Calculated properties

When Sr4SbAsO (I4mm, #107) is calculated with HSE06, the computed minimum direct band gap is 1.82 eV.
We ran HSE06 on lithium yttrium tungstate (P2/c, #13) and found that its computed minimum direct band gap is 5.23 eV.
When Bi2OSe2 (P4/nmm) is calculated with HSE06+D3, the computed minimum direct band gap is 1.02 eV, the mass density is 8.60 g cm⁻³ and the formation energy ΔEcp relative to the most competing phases is 37 meV atom⁻¹.
We ran HSE06 on ordered Mg0.75Cd0.25S (Pmn21, #31) and found that its computed minimum direct band gap is 3.85 eV, its computed fundamental gap including spin–orbit effects is 3.84 eV, its mass density is 2.78 g cm⁻³ and its formation energy ΔEcp relative to the most competing phases is 10 meV atom⁻¹.
We ran HSE06 on orthorhombic perovskite strontium hafnate (Pnma, #62) and found that its computed minimum direct band gap is 5.88 eV. In experiments on SrHfO3 (Pnma), the band gap is 6.1 eV (film, spectroscopic ellipsometry).
We ran HSE06 on K2MgSnTe4 (I-42m, #121) and found that its computed minimum direct band gap is 1.78 eV.
When InAl3N4 (Cm) is calculated with r²SCAN, the computed minimum direct band gap is 2.78 eV.
When ilmenite-type LiAsO3 (R-3) is calculated with HSE06+D3, the computed minimum direct band gap is 6.48 eV, the computed fundamental gap including spin–orbit effects is 6.26 eV, the mass density is 4.74 g cm⁻³ and the formation energy ΔEcp relative to the most competing phases is -59 meV atom⁻¹. Experimentally, LiAsO3 (C2/c) has a density of 3.66 g/cm³ (single crystal, pycnometry).
When La3YO6 (R-3) is calculated with PBE0, the computed minimum direct band gap is 6.11 eV, the computed fundamental gap including spin–orbit effects is 6.09 eV, the mass density is 5.75 g cm⁻³ and the formation energy ΔEcp relative to the most competing phases is 2 meV atom⁻¹.
We ran r2SCANh on orthorhombic barium orthosilicate and found that its computed minimum direct band gap is 6.25 eV, its mass density is 5.47 g cm⁻³ and its formation energy ΔEcp relative to the most competing phases is -77 meV atom⁻¹. As measured, it has a density of 5.48 g/cm³ (Eu2+-activated phosphor).
When Ba2Sr2CaTi5O15 (Pm, #6) is calculated with HSE06, the computed minimum direct band gap is 3.91 eV, the computed fundamental gap including spin–orbit effects is 3.48 eV, the mass density is 5.26 g cm⁻³ and the formation energy ΔEcp relative to the most competing phases is 15 meV atom⁻¹.
When BiInO3 (Pna21) is calculated with HSE06, the computed minimum direct band gap is 4.37 eV, the mass density is 8.71 g cm⁻³ and the formation energy ΔEcp relative to the most competing phases is 44 meV atom⁻¹.
When K6ZnSe4 (P63mc, #186) is calculated with HSE06, the computed minimum direct band gap is 2.58 eV.
When Ag2InGaTe4 (I-4, #82) is calculated with HSEsol, the computed minimum direct band gap is 1.10 eV, the mass density is 6.05 g cm⁻³ and the formation energy ΔEcp relative to the most competing phases is 1 meV atom⁻¹. As measured, AgGa0.5In0.5Te2 (alloy, I-42d) has a band gap of 1.16 eV (film, 295 K, optical absorption edge).
When Ba2Mg(BO3)2 (R-3m, #166) is calculated with HSE06, the computed minimum direct band gap is 6.61 eV.
When MgZn3Te4 (I-42m) is calculated with HSE06, the computed minimum direct band gap is 2.46 eV. Experimentally, MgZn3Te4 (alloy, F-43m) has a band gap of 2.4 eV (UV-vis-NIR transmittance).